Al2TeS2 (Cc, No. 9) by HSE06 => computed VBM–CBM gap 2.2 eV
rock-salt SrS (Fm-3m), (100) surface by r2SCAN => ionization energy 4.8 eV
Pa (I4/mmm), (001) surface by r2SCAN => surface energy 2.0 J/m^2
UN (Fm-3m), no spin by PBE => computed VBM–CBM gap 0.0 eV [experiment: UN (Fm-3m): band gap 0 eV (a metal, no gap)]
Y2O2(SeO3) (P-1) by G0W0 from r²SCAN => computed G0W0 band gap 6.33 eV
CuScO2 with Mg impurities at 10^19.85 cm⁻³, obtained under growth conditions of T = 1100 °C, anion share 0.7 and Cu share 1 by VASP (PBEsol with hybrid band edges) (remark: in holes, at the solubility limit) => log₁₀ of the upper limit on doping in cm⁻³ 18.96
AlSe (R3m, No. 160) by r²SCAN+D4 => atomic volume 25 Å³ per atom
AlFe3 (Fm-3m, No. 225) by r2SCAN => E_form -0.1 eV per atom [experiment: formation enthalpy -78 kJ/mol (assessed experimental data)]